CsPbI2Br [Pnma, No. 62] / B3LYP / calculated direct band gap 3.00 eV
La4FeSb2S10 [Pbcm, No. 57], structure from r2SCAN relaxation / B3LYP / calculated direct band gap 2.31 eV
seligmannite (PbCuAsS3), structure from r2SCAN relaxation / PBE0 / calculated E_g 2.38 eV; vs experimental value: band gap = 1.33 eV (295 K)
orthorhombic ZnSb [Pbca] / SCAN / incompressibility 56 GPa; vs experimental value: bulk modulus = 54.75 GPa (single crystal, 300 K, Hill average of ultrasonic elastic constants)
hcp magnesium [P63/mmc, No. 194] / revPBE+D3 (remark: the same as without the splitting, since it has no polar mode) / highest phonon frequency as q → 0 including the nonanalytic term 290 1/cm
triclinic silver dimolybdate / HSE06+D3 / lattice constant a 6.025 Å / lattice parameter b 7.528 Å / unit cell dimension c 7.637 Å / α 110.98 ° / interaxial angle β 92.78 ° / interaxial angle gamma 113.25 °; vs experimental value: a = 6.091, b = 7.459, c = 7.667 Å (single crystal, 150 K, single-crystal XRD, on the paper's own axes)
TmAu3 [Pmmn] / vdW-DF-cx / atomic volume 18.7 Å3/atom; vs experimental value: volume = 18.83 Å³/atom (diffraction)
L12 Fe3Pt / LAK / E_form -0.20 eV/atom
zircon-type lutetium orthovanadate [I41/amd, No. 141] / PBE+U / lattice constant a 7.091 Å / unit cell dimension c 6.267 Å; vs experimental value: a = 7.024, c = 6.229 Å (single crystal, 296 K, single-crystal XRD)
FeGe(OH)6 [P1] / PBE+D3 (remark: D3 may have made this false) / atomic volume 7.6 Å3/atom
α-alumina, structure from r2SCAN relaxation / DD-RSH-CAM / calculated direct band gap 10.07 eV; vs experimental value: band gap = 8.8 eV (α, direct)
rutile SnO2 [P42/mnm], on the r2SCAN structure / an optimally tuned hybrid with spin-orbit coupling / calculated E_g 3.54 eV; vs experimental value: band gap = 3.6 eV (rutile, direct, low temperature)
rock-salt barium sulfide [Fm-3m, No. 225] / vdW-DF3-opt2 / calculated E_g 2.08 eV; vs experimental value: band gap = 4.0 eV
beta-iron monoboride [Pnma, No. 62] / PBE+D3 / effective isotropic shear modulus μ 150 GPa / orientation-averaged Young's modulus 387 GPa / effective isotropic Poisson ratio 0.291 / C11 400 GPa / C12 268 GPa / C13 202 GPa; vs experimental value: Young's modulus = 343.23 GPa (293 K), Poisson's ratio = 0.15
C54-titanium disilicide / r2SCAN+D4 / C33 440 GPa / C44 79.9 GPa / C66 126 GPa
A15 Nb3Ir / B3LYP / lattice constant a 5.190 Å; vs experimental value: a = 5.139 Å (A15)